According to HISS, Sc<sub>2</sub>GeTe [P6<sub>3</sub>/mmc] has a volume of 23 Å³/atom.

At the DFT (PBEsol) level, CdSeO<sub>4</sub> [Pmn2<sub>1</sub>] shows a volume of 14 Å³/atom.

At the r²SCAN+D3(BJ) level, zinc chloride (ZnCl<sub>2</sub>) [P4<sub>2</sub>/nmc] shows a volume of 24 Å³/atom. In the lab, ZnCl2 (P21/c) shows a volume of 25.10 Å³/atom (diffraction).

At the hybrid DFT (HSE06) level, Ag4Si [Cmmm] shows a volume of 18 Å³/atom.